Computed values

The (100) surface of Rb5H3Cl2 (C2/m) (12.5 Å film) was studied in HSE06, where its calculated lowest direct band-gap energy E_dir equals 3.273 eV.
YMnFeGe2 (I-4m2) was studied in r2SCAN+rVV10, where its calculated energy gap equals 0.00 eV.
Within PBEsol, Y2ZrZn3 (P-3m1) is found to have a V/N of 20.3 Å³ per atom.
IrCuZnGa(100) surface (I-4m2) (film thickness 9.5 Å) was studied in HSE06, where its DOS near E_F (about ±0.2 eV) equals 0.229 states/eV per atom.
Within r2SCAN+D3(BJ)-ATM, the (001) surface of Ti2Nb3N5 (C2/m) (4.8 Å film) is found to have a calculated energy gap of 0.00 eV.
Within r2SCAN+D4, the (0001) surface of hcp Ca (P63/mmc) (12.8 Å film) is found to have a calculated energy gap of 0.00 eV. In the lab, bulk Ca (phase not stated) shows a band gap of 0 eV (metallic, no gap).
Within TM, InGaS2Se(010) surface (Cm) (film thickness 3.8 Å) is found to have an electron affinity (EA) of 3.67 eV.
Ba2Ir3O8(110) surface (C2/m) (film thickness 5.6 Å) was studied in r2SCAN+D3(BJ)-ATM (remark: doubtful: it includes the strain energy of another functional's geometry), where its surface formation energy equals 0.85 J/m2.
Within OFR2, IrPdGe2 (Pmn2_1) is found to have a DOS near E_F (about ±0.2 eV) of 0.182 states/eV per atom.
Within rMS-RPBEl, Y2PdGe(110) surface (Amm2) (film thickness 11.5 Å) is found to have a DOS near E_F (about ±0.2 eV) of 0.592 states/eV per atom.
Sr4CaB3PN5 (P4/mmm) (dopants close together) was studied in LDA (remark: doubtful: it includes the strain energy of another functional's geometry), where its pair interaction energy E_int (negative values indicate attraction) equals 1.983 eV.
Sc2ZrO(100) surface (Cmmm) (film thickness 7.2 Å) was studied in r2SCAN+D3(BJ)-ATM, where its work function φ equals 3.66 eV.
Neutral Xe at an interstitial site in La5Pb3Se (P6_3/mcm) (36 atoms per supercell, pure elements as reference) was studied in r2SCAN, where its formation enthalpy equals 4.50 eV.
Fr2NaLi3P2 (Pm) was studied in PBEsol, where its v_t (polycrystal) equals 1.502 km/s and its Θ_D (elastic) equals 166.6 K.
The neutral Hf self-interstitial in HfZr2Pt4Sb4 (I-42m) (33 atoms per supercell, pure elements as reference) was studied in AM05 (remark: doubtful: it includes the strain energy of another functional's geometry), where its formation enthalpy equals 0.62 eV.
Within HSE06, a neutral Hg-on-Sr antisite in SrHgO2 (R-3m) (28-atom cell, from the pure elements) (remark: doubtful: it includes the strain energy of another functional's geometry) is found to have a formation enthalpy of 6.21 eV.
Within r2SCAN, Co10MoWSi8 (I4/mmm) is found to have a DOS near E_F (about ±0.4 eV) of 0.312 states/eV per atom, a spin polarisation near the Fermi level of 30.43 % and a largest local magnetic moment (spin contribution) of 0.914 μB.
A Fe substitutional on Co in CoGaGe (Pnma) (1 out of 8) was studied in PET-OMat-S (machine-learned potential), where its ΔE_sub equals 0.30 eV.
Within r2SCAN, K2Ni3S4 (Fddd) is found to have a V/N of 20.8 Å³ per atom. In the lab, it shows a volume of 20.80 Å³/atom (diffraction).
Within LDA, Ba2Ca3Ag2(110) surface (C2/m) (film thickness 12.6 Å) is found to have a DOS near E_F (about ±0.2 eV) of 0.966 states/eV per atom.
RbCdIrCl6 (P312) was studied in r2SCAN+rVV10, where its ΔH_f equals -1.33 eV per atom.
Within PBEsol, a neutral La-on-Ga antisite in LaIr2Ga2 (I4/mmm) (25-atom cell, from the pure elements) is found to have a formation enthalpy of 2.13 eV.
Fe5Ni7(100) surface (C2/m) (film thickness 15.8 Å) was studied in r2SCAN, where its work function φ equals 4.60 eV.
Within r2SCAN, In2GaP2Sb(100) surface (I-4m2) (film thickness 10.5 Å) is found to have an ionization potential (IP) of 4.72 eV.
A Sn substitutional on Sb in A15 V3Sb (1 out of 8) was studied in r2SCAN, where its lattice parameter along the a axis equals 4.909 Å, its average bond length at the dopant site (12 nearest neighbors) equals 2.756 Å and its volumetric strain based on volume per atom equals 0.243 %.
BSi2P (I-42d) was studied in PBEsol+D3 (remark: doubtful: the gap is so narrow that the bands may be inverted), where its directionally averaged hole effective mass (harmonic mean) equals 0.293 m₀.
Within PBEsol, Ga6PSb5 (C2) is found to have a Hill shear modulus of 33.80 GPa, a Young's modulus (Voigt–Reuss–Hill average) of 84.36 GPa, a highest phonon frequency at q = 0 for the cell used in the calculation of 328.5 1/cm, a ν_H of 0.248, a theoretical Vickers hardness (H_v, empirical model) of 5.104 GPa and a polycrystalline longitudinal sound velocity of 4.305 km/s.
Within SCAN+rVV10, the (111) surface of Rb2PdI6 (rubidium hexaiodopalladate(IV)) (Fm-3m) (film thickness 19.1 Å) is found to have an ionization potential (IP) of 5.70 eV.
Within r2SCAN, a neutral Zn monovacancy in La5Ru2Zn (Fmmm) (32 atoms per supercell) is found to have a DOS near E_F (about ±0.4 eV) of 0.914 states/eV per atom.
The (100) surface of TiMnSb (P4/nmm) (6.1 Å film) was studied in r2SCAN (remark: doubtful), where its net spin moment equals 0.35 μB per atom.
MgCd3SSe3 (Cm) was studied in LDA, where its electron band mass equals 0.09 m₀.
BaPbF6 (barium hexafluoroplumbate(IV)) (R-3) was studied in sX-LDA, where its calculated energy gap equals 5.31 eV.